DFT results

We ran r²SCAN on Au<sub>2</sub>PRbSe<sub>4</sub> (I222, #23) (remark: without LO-TO splitting) and found that its ω<sub>max</sub>(Γ) is 417 cm-1.
When Ag<sub>2</sub>GeHgSe<sub>2</sub>Te<sub>2</sub> (Fmm2, #42) (+1.5% strain applied along the [100] axis) is calculated with r2SCAN+D3(BJ)-ATM, the E(ε) − E(0) is 0.611 meV atom⁻¹ and the σ<sub>uniaxial</sub> (tensile > 0) is 0.436 GPa.
When VNi5 (P-1) is calculated with r²SCAN, the volume is 10.7 Å3/atom.
When ordered HgS<sub>0.4</sub>Se<sub>0.4</sub>Te<sub>0.2</sub> (R3m, #160) is calculated with Stillinger-Weber (force field), the c<sub>44</sub> is 17.39 GPa, the Poisson's ratio from the Hill-averaged bulk and shear moduli is 0.348, the longitudinal sound velocity v<sub>l</sub> (polycrystalline) is 3.110 km/s, the polycrystalline shear wave velocity is 1.500 km/s and the Debye temperature from elastic constants is 165.7 K.
When Mo<sub>2</sub>Ta (Fd-3m, #227) is calculated with GGA-PBEsol (remark: doubtful), the electron-phonon mass enhancement parameter λ is 1.326 and the electron mean free path at 300 K is 1.348 nm.
When AlMgZr<sub>8</sub> (P4/m, #83) is calculated with HSE, the DOS near E<sub>F</sub> (about ±0.2 eV) is 0.774 states/eV per atom, the G<sub>Hill</sub> is 39.47 GPa, the Hill-averaged Young's modulus is 102.9 GPa, the c<sub>11</sub> is 137.2 GPa, the c<sub>12</sub> is 49.97 GPa and the c<sub>13</sub> is 77.14 GPa.
When orthorhombic Br<sub>3</sub>CsPb (Pnma, #62) is calculated with optB86b-vdW (remark: doubtful: it includes the strain energy of another functional's geometry), the E<sub>f</sub> is -1.59 eV/atom.
We ran r²SCAN on Pt<sub>4</sub>Ru<sub>2</sub>Sc<sub>3</sub>Zr<sub>3</sub> (I4/mmm, #139) (remark: doubtful) and found that its energy relative to the composition-weighted average of Sc<sub>3</sub>RuPt<sub>2</sub> and Zr<sub>3</sub>RuPt<sub>2</sub> in their P4/mmm forms is -10.74 meV atom⁻¹.
We ran v2-sregTM on rutile O<sub>2</sub>V (P4<sub>2</sub>/mnm, #136) (-0.75% (110) biaxial strain) and found that its net magnetization is 0.33 μB per atom.
We ran r2SCAN+D4 on Bi2Sb4O8Se (P-1) (on the lattice of Bi2Sb4O8S) and found that its theoretical band-gap energy is 1.80 eV.
When CoO<sub>2</sub>Pd delafossite (+1.5% strain applied along the [0001] axis) is calculated with HSE12s, the lowest ω<sub>opt</sub>(Γ) (< 0 if imaginary) is 174.8 cm-1.
When Cu<sub>2</sub>SiTi (P4/mmm, #123) is calculated with HSE (remark: doubtful: it relaxed to a cell whose proportions differ from the given one's by over 8%), the bulk modulus K is 138 GPa.
When HfSnTi<sub>2</sub> (Cmcm, #63) is calculated with LDA, the DOS near E<sub>F</sub> (about ±0.2 eV) is 0.789 states/eV per atom.
We ran HSE on ZnTiF6 (R-3) and found that its theoretical band-gap energy is 6.54 eV.
When LiRuBi2O6 (R3) is calculated with SevenNet-l3i5 (machine-learned potential) (remark: not the ground state), the volume is 13.2 Å3/atom.
When ordered W<sub>0.5</sub>Mo<sub>0.5</sub> (R3, #146) is calculated with r²SCAN, the e-ph resistivity at 300 K (I ∥ ab) is 16.58 μΩ cm, the c-axis resistivity due to electron-phonon scattering at 300 K is 16.52 μΩ cm, the electron-phonon mass enhancement parameter λ is 0.303 and the electron mean free path at 300 K is 9.033 nm.
We ran GGA-PBEsol on Cd2Zn3Te5 (I-4m2) and found that its lowest ω<sub>opt</sub>(Γ) (< 0 if imaginary) is 31.97 cm-1.
We ran PBEsol+D3 on AuCl<sub>2</sub>Cs<sub>3</sub> (I4/mmm, #139) and found that its lowest ω<sub>opt</sub>(Γ) (< 0 if imaginary) is 21.18 cm-1.
When ordered In<sub>0.75</sub>Al<sub>0.25</sub>As<sub>0.5</sub>Sb<sub>0.5</sub> (P3m1, #156) (pressurized to 4 GPa) is calculated with MACE-MPA-0+D3(BJ) (machine-learned potential), the volume is 28.0 Å3/atom.
We ran TM on SrPbCu4O4 (I-4m2) (remark: doubtful: the cell isn't fully relaxed) and found that its E<sub>f</sub> is -1.00 eV/atom.
We ran r2SCAN+rVV10 on Fe5Sn (Cmmm) (on the lattice of Fe5Ge) and found that its DOS near E<sub>F</sub> (about ±0.2 eV) is 0.535 states/eV per atom, its spin polarisation of the electronic states near the Fermi level is -42.05 % and its max. atomic spin moment m<sub>s</sub> is 2.757 Bohr magnetons.
We ran HSE on Nb<sub>3</sub>W<sub>5</sub> (Im-3m, #229) and found that its volume is 16.4 Å3/atom.
When Ir (R-3m, #166) is calculated with GGA-PBEsol, the DOS near E<sub>F</sub> (about ±0.2 eV) is 1.048 states/eV per atom and the avg. Fermi velocity v<sub>F</sub> is 5.449 10⁵ m/s.
When Al<sub>3</sub>As<sub>4</sub>In<sub>3</sub>Sb<sub>2</sub> (P3m1, #156) (-2% (11-20) biaxial strain) is calculated with GGA-PBEsol, the volume is 26.8 Å3/atom.
We ran LDA on Bi<sub>2</sub>Pb<sub>3</sub>S<sub>6</sub> (R-3m, #166) and found that its bulk modulus K is 53 GPa.
When BeHg<sub>3</sub>Se<sub>2</sub>Te<sub>2</sub> (Cmm2, #35) is calculated with mBJ, the CBM effective mass is 0.09 m₀.
When CuGaMgRh (F-43m, #216) is calculated with HSE, the bulk modulus K is 129 GPa.
When ordered NaMg<sub>0.5</sub>Zn<sub>0.5</sub>As (P-4m2, #115) is calculated with GAM, the volume is 23.8 Å3/atom.
We ran GGA-PBEsol on VAg2 (P6/mmm) (remark: not the ground state; doubtful) and found that its volume is 15.5 Å3/atom.
We ran r²SCAN on c-BN (ε = +2% along [001], all other strain components zero) and found that its lowest ω<sub>opt</sub>(Γ) (< 0 if imaginary) is 1008 cm-1, its mean clamped-ion dielectric constant is 4.477, its orientationally averaged refractive index in the long-wavelength limit is 2.116 and its birefringence (n<sub>e</sub> − n<sub>o</sub>) is 0.021. As measured, unstrained BN (cubic, F-43m) has a refractive index of 2.11 (at 500 nm, 298 K). As measured, unstrained BN (hexagonal layered (hBN), P63/mmc) has a size of the birefringence of 0.9 (single crystal, at 250 nm, optically negative, imaging spectroscopic ellipsometry). As measured, unstrained BN (zincblende, F-43m) has an electronic permittivity of 4.5.
When ordered Cs<sub>0.5</sub>Rb<sub>0.5</sub>KS (P4mm, #99) is calculated with PET-MAD-S 1.6 (machine-learned potential), the bulk modulus K is 18 GPa.
We ran r²SCAN on Ba4P2O (Cmce) (+1% biaxial strain in the (001) plane, other dimensions held) and found that its nearest-neighbor distance averaged over all atoms is 2.900 angstrom, its minimum distance from O to its nearest neighbors is 2.621 angstrom and its maximum first-shell bond length around oxygen is 3.003 angstrom.